Computed values

crystal, symmetry, case, method, volume [Å³/atom], observed
CuTiMg₂, #139, -, PBEsol, 17.2, -
CdMg₂Se₂Te, #36, -3% [100] uniaxial strain, PBEsol, 28.5, -
RuOsAs₄, #10, -, PBEsol, 16.7, -
YNiHgSn2, I-4m2, -, SCAN, 22.0, -
K2HgSiSe4, I-42m, -1.2% uniaxial strain along [001], vdW-DF2, 30.0, -
ScZrV2Bi2, I4mm, -, LDA, 19.7, -
ZnInHf, #129, -, OFR2, 20.3, -
double perovskite InNaRb₂F₆, -, -, HSE06, 16.7, -
Al₂PAs, #115, -, MS1, 21.9, -
Al₂Mn₂Ge, #164, -, MACE-MPA-0 (machine-learned potential), 15.2, -
Cu₅Co, #12, -, r2SCAN+rVV10, 11.4, -
NiCN2, R-3m, -, MACE-MPA-0 (machine-learned potential), 9.7, "NiCN2 (P63/mmc): volume = 9.98 Å³/atom (293 K, diffraction)"
AuAg₂RbS₂, #12, +1.6% isotropic strain within the (010) plane, PET-OMat-S (machine-learned potential), 31.5, -
Si₄Ge₂SnC, #8, -, LDA, 19.2, -
Au₂KRbSeS, #38, -, PBEsol+D3, 27.5, -
MgSnSe₂, #186, -0.8% [11̄00] uniaxial strain, r2SCAN+rVV10, 28.1, -
Ag2GeO3, P212121, -, r2SCAN, 14.3, -
GaSc₂P, #166, -, HSE06, 20.2, -
Ag5SnSb, P4/mmm, -, PBEsol, 20.1, -
B₂BrI₅, #6, at 6 GPa, HSE06+D3, 27.7, -
LaSbS₂F₂, #31, -, optB88-vdW, 19.2, -
NbGe₂, #70, -, r2SCAN, 16.3, -
MnNb₄, #87, -, BEEF-vdW, 16.7, -
MgS, #136, -, PET-MAD-S 1.6+D3(BJ) (machine-learned potential), 23.3, MgS (Fm-3m): volume = 17.61 Å³/atom (diffraction)
3R-NbSe₂, #160, -0.5% [112̄0] uniaxial strain, optB88-vdW, 22.8, unstrained NbSe2 (R3m): volume = 21.62 Å³/atom (diffraction)
Cs3CuF6, P-1, at 4 GPa, HSE12, 18.8, -
Al₂Ga₃InN₆, #156, -, OFR2, 11.7, -
full-Heusler HfNi2Sn, Fm-3m, -, PBEsol, 14.9, volume = 15.19 Å³/atom (diffraction)
NiAl2, P-62m, -, r2SCAN, 13.1, -
InB₄N₅, #44, -, r2SCAN, 7.3, -
Ru₂MoTi₃, #123, -, PBEsol, 14.5, -
AlCdNiZr, #187, -, r2SCAN+rVV10, 17.1, -